compound; space group; system; functional; remark; result; lab value
cubic RuRhP; F4̄3m; -; HSE06 hybrid DFT; -; "DOS within ~0.2 eV of EF 0.597 states/eV per atom; mean Fermi speed 7.809 10⁵ m/s"; -
hexagonal N; P6₃/mmc; +4.5% [112̄0] uniaxial strain, lateral dimensions fixed; HSE06+D3; -; "theoretical direct band gap 9.358 eV; strain energy -0.651 meV per atom; σ (uniaxial, tension positive) 0.214 GPa"; N2 (Pa-3): optical gap = 8.5 eV (film, 6 K, VUV absorption)
rhombohedral ordered IrPTe₀.₂₅Se₀.₇₅; R3; cell parameters taken from Ir₄As₄TeSe₃; PET-OMAD-S (machine-learned potential); without LO-TO splitting; top zone-centre optical mode 374 1/cm; -
rhombohedral NiCu₂In₄; R3̄m; -; DFT (PBEsol); -; "DOS within ~0.2 eV of EF 0.428 states/eV per atom; Voigt–Reuss–Hill shear modulus 24.22 GPa; Young's modulus (Voigt–Reuss–Hill average) 66.21 GPa; stiffness matrix element C11 107.8 GPa; stiffness matrix element C12 71.53 GPa; stiffness matrix element C13 69.16 GPa"; -
orthorhombic Ru₂O₃; Immm; -; GFN1-xTB (tight binding); -; bulk modulus K 118 GPa; -
tetragonal LaYAuZn; P4mm; -; N12; -; bulk modulus K 66 GPa; -
MgPb2SnSe4; P2/m; -; MACE-MPA-0 (machine-learned potential); -; elastic-constant Debye temperature TD 193.8 K; -
tetragonal ordered In₀.₂Ga₀.₄Al₀.₄As; I4̄m2; -; optB88-vdW; doubtful: it includes the strain energy of another functional's geometry; enthalpy of formation -0.39 eV atom⁻¹; -
orthorhombic Ta₃VW₄; Cmmm; -; DFT (PBEsol); -; enthalpy of formation -0.06 eV atom⁻¹; -
Mg5CdO6; Amm2; -; r2SCAN50; -; theoretical direct band gap 7.148 eV; -
cubic Cd₃Nd; Fm3̄m; -; DFT (PBEsol); not the ground state; volume 23.1 Å3/atom; -
monoclinic ordered Hg₀.₅Zn₀.₅Se; Cm; -; WC; doubtful: it includes the strain energy of another functional's geometry; enthalpy of formation -0.43 eV atom⁻¹; -